DFT results

Formula; Symmetry; System; Method; Result; experimental value
chalcopyrite AgAlSe₂; -; under uniaxial strain of +1.6% in the [110] direction; WC; average volume per atom 24.2 Å3/atom; unstrained AgAlSe2 (I-42d): volume = 23.83 Å³/atom (diffraction)
Ta2Co2AlAs; Ama2; -; MACE-MPA-0 (machine-learned potential); formation enthalpy -0.25 eV/atom; -